* CoCu (space group R-3m, No. 166), at 10 GPa: MACE-MPA-0 (machine-learned potential) volume 10.9 Å³ per atom
* alpha-PbO (space group P4/nmm): r2SCAN+rVV10 volume 19.9 Å³ per atom [measured: volume 19.65 Å³/atom (30 K, diffraction)]
* FeSi-type RuSi (space group P213): PBE volume 13.3 Å³ per atom
* TiVO4 (space group Cmmm): PBE volume 10.4 Å³ per atom
* B4SbAs3 (space group P-43m, No. 215): GFN1-xTB (tight binding) volume 13.8 Å³ per atom
* KNO3 phase IV (space group Pnma, No. 62), (001) in-plane biaxial strain of +3%: PET-OMAD-S (machine-learned potential) volume 16.3 Å³ per atom [measured: unstrained KNO3 (Pnma): volume 15.96 Å³/atom (298 K, diffraction)]
* bcc Fe: optB88-vdW volume 11.3 Å³ per atom [measured: volume 11.64 Å³/atom (10 K, diffraction)]
* Na2RuO3 (space group C2/m, No. 12): PBE volume 11.6 Å³ per atom [measured: Na2RuO3 (C2/c): volume 11.30 Å³/atom (diffraction)]
* ordered Al0.5In0.5Sb (space group P-4m2, No. 115), +0.75% [001] uniaxial strain: PET-OMAD-S (machine-learned potential) volume 31.8 Å³ per atom
* ordered W0.5Mo0.5SSe (space group P3m1, No. 156), at 1.5 GPa: PBE+D3(BJ) volume 18.0 Å³ per atom
* AuGa3 (space group Fm-3m, No. 225): PET-OMAD-S (machine-learned potential) volume 17.4 Å³ per atom
* ordered ZnSn0.5Ge0.5O3 (space group R3, No. 146), (10-10) in-plane biaxial strain of +0.8%: rigid-ion Morse (force field) volume 10.3 Å³ per atom
* In6SbAs2P3 (space group P31m, No. 157), (0001) in-plane biaxial strain of +1%: PET-MAD-S 1.6 (machine-learned potential) volume 28.4 Å³ per atom
* NaTaO3 (space group P4/mbm, No. 127), at 8 GPa: PBE volume 11.6 Å³ per atom [measured: NaTaO3 (Pnma) at ambient pressure: volume 11.74 Å³/atom (diffraction)]
* ordered Ge0.25Si0.75O2 (space group C2/m, No. 12), (100) in-plane biaxial strain of +1%: PET-MAD-S 1.6 (machine-learned potential) volume 8.3 Å³ per atom
* CuNi (space group P-6m2, No. 187), at 5 GPa: PBE volume 11.1 Å³ per atom
* MgNi3O4 (space group R-3m, No. 166), (11-20) in-plane biaxial strain of -2.4%: PET-OMat-S (machine-learned potential) volume 9.2 Å³ per atom
* Sn3STe2 (space group I4/mmm, No. 139): PBE volume 30.2 Å³ per atom
* ordered Sn0.5Ge0.25Si0.25Se2 (space group Cmm2, No. 35): LDA volume 24.2 Å³ per atom
* MnNi3 (space group P4/mmm, No. 123), +1.6% [001] uniaxial strain: PBE volume 11.2 Å³ per atom [measured: unstrained MnNi3 (Pm-3m): volume 11.60 Å³/atom (diffraction)]
* CdCo2B2O7 (space group R3c, No. 161): PBE+U volume 14.0 Å³ per atom
* Ba6In2NF (space group Fm-3m), -3.6% uniaxial strain along [001]: PET-MAD-S 1.6 (machine-learned potential) volume 33.8 Å³ per atom
* CoPtNi2Si4 (space group P2_1/m, No. 11), (001) in-plane biaxial strain of +0.8%: SevenNet-0 (machine-learned potential) volume 12.9 Å³ per atom
* ordered Ge0.5Sn1.5SiN4 (space group C2, No. 5), (001) in-plane biaxial strain of +0.75%: PBEsol volume 12.4 Å³ per atom
* Pb3ZrTi2O9 (space group Pmm2), +2% biaxial strain in the (001) plane: r2SCAN volume 13.7 Å³ per atom
* Sb2S3 (space group Pnma, No. 62), -1.5% [010] uniaxial strain: CHGNet 0.3.0+D3(BJ) (machine-learned potential) volume 21.6 Å³ per atom [measured: unstrained Sb2S3 (Pnma): volume 24.38 Å³/atom (293 K, diffraction)]
* defect chalcopyrite CdIn2Se4 (space group I-4), +2.4% biaxial strain in the (100) plane: PBE volume 30.8 Å³ per atom
* FeNiB2 (space group Amm2, No. 38), (001) in-plane biaxial strain of +2.4%: PBE volume 8.3 Å³ per atom
* hcp Pd (space group P63/mmc): GFN1-xTB (tight binding) volume 15.9 Å³ per atom [measured: Pd (Fm-3m): volume 14.75 Å³/atom (diffraction)]
* ordered Cs0.5Li0.5CuCl3 (space group I-4m2, No. 119), at 1.5 GPa: PET-OMat-S (machine-learned potential) volume 23.3 Å³ per atom
* Cu3TeS3Cl (space group R3m), +1% biaxial strain in the (11-20) plane: r2SCAN volume 20.3 Å³ per atom [measured: unstrained Cu3TeS3Cl (R3m): volume 20.25 Å³/atom (diffraction)]
* NaCuH2S2 (space group Pccm, No. 49): PET-OMat-S+D3(BJ) (machine-learned potential) (remark: doubtful: it relaxed to a cell whose proportions differ from the given one's by over 8%) volume 15.2 Å³ per atom